Simulation summary

According to SevenNet-l3i5 (machine-learned potential), LiZrRhSn (F-43m) (-2.25% biaxial strain in the (001) plane) has a volume of 16.9 Å³/atom. At the HISS level, CoMgSb (F-43m) shows a volume of 17.5 Å³/atom. At the vdW-DF level, Ga2CuLiSe4 (I-4) (+1.5% [110] uniaxial strain) shows a volume of 25.1 Å³/atom. According to HSEsol, Sn3InMo2 (Fmm2) has a volume of 20.1 Å³/atom. According to WC, Mg2SbH (P4/nmm) has a volume of 18.0 Å³/atom. At the PBEsol+D3(BJ) level, Zn2HgMg2Te5 (R3m) shows a volume of 30.3 Å³/atom. At the DFT-LDA level, Hg3Mg3S4Te2 (P3m1) shows a volume of 26.7 Å³/atom. At the hybrid DFT (HSE06) level, Pb4Sb2O (I4/mmm) shows a volume of 28.3 Å³/atom. According to r²SCAN+SOC, Ti2Ge (I4/mmm) has a volume of 15.9 Å³/atom. According to r²SCAN-L, AlTiC2 (P4/mmm) has a volume of 9.9 Å³/atom. According to DFT (r2SCAN), AuScLaSi2 (I-4m2) has a volume of 20.7 Å³/atom. At the PET-OMat-S (machine-learned potential) level, Cd3ZnSe2Te2 (R3m) shows a volume of 31.4 Å³/atom. According to SevenNet-0 (machine-learned potential), RuCoNiAl3 (P4mm) has a volume of 12.5 Å³/atom. According to PET-OMat-S (machine-learned potential), SnMg3Te4 (P4/mmm) has a volume of 28.4 Å³/atom. When unstrained AlAgTe2 (I-42d) is measured, the volume is 29.31 Å³/atom (diffraction). According to r²SCAN+D3(BJ), chalcopyrite AlAgTe2 (biaxially strained by +0.8% in the (110) plane) has a volume of 30.4 Å³/atom. At the DFT (PBEsol) level, V3O4 (I4/mmm) (remark: doubtful) shows a volume of 9.2 Å³/atom.